hybrid DFT (HSE06) gives YInN2 (space group C2/m) a computed bandgap energy of 2.20 eV.
hybrid DFT (HSE06) predicts that Ag3TeS3F (space group R3m) has a formation energy of -0.37 eV atom⁻¹.
AM05 gives BAl2N2As (space group P3m1) a computed bandgap energy of 0.48 eV.
SevenNet-l3i5 (machine-learned potential) gives Hf4Pd5In (space group P4/mmm) (remark: without LO-TO splitting) an ω_max(Γ) of 141 1/cm.
hybrid DFT (HSE06) gives Ba2ZnWO6 (space group R-3m) a V/N of 14.0 Å3/atom. In experiments on Ba2ZnWO6 (Fm-3m), the volume is 13.37 Å³/atom (diffraction).
rev-vdW-DF2 predicts that silicon monotelluride (SiTe) (space group Cmc21) (-0.75% axial strain in the [001] direction) (remark: doubtful) has a directional harmonic mean hole mass ⟨1/mh*⟩⁻¹ of 0.426 m0.
DFT (LDA) gives Si3Ge5 (space group R3m) (under biaxial strain of -1.5% in the (0001) plane) a computed bandgap energy of 0.22 eV.
DFT (r2SCAN) predicts that MoIrRh3Ni3 (space group P-4m2) has a K0 of 273 GPa.
PET-OMat-S (machine-learned potential) predicts that Ni4CuIn5 (space group P3m1) has a V/N of 17.3 Å3/atom.
DFT (LDA) gives Hf5FeZn4 (space group P4/mmm) a formation energy of -0.26 eV atom⁻¹.
DFT (r2SCAN) gives a two-dimensional structure of americium oxychloride (AmOCl) a formation energy of -2.92 eV atom⁻¹.
PET-OMat-S (machine-learned potential) gives KHfTe2 (space group R3m) a V/N of 31.6 Å3/atom.
DFT (LDA) gives yttrium disilicate (Y2Si2O7) (space group Fd-3m) a computed bandgap energy of 4.81 eV.
HSE06+D3 predicts that C6Cl6 (space group P21/c) has a computed Eg^dir of 4.648 eV.
DFT-PBEsol predicts that monoclinic Cu2SiS3 (under biaxial strain of +3% in the (001) plane) has an effective mass of electrons of 0.19 m0.
hybrid DFT (HSE06) predicts that CrRh2Se4 (space group C2/m) (magnetic configuration: parallel) has a largest atomic spin magnetic moment of 3.376 μ_B.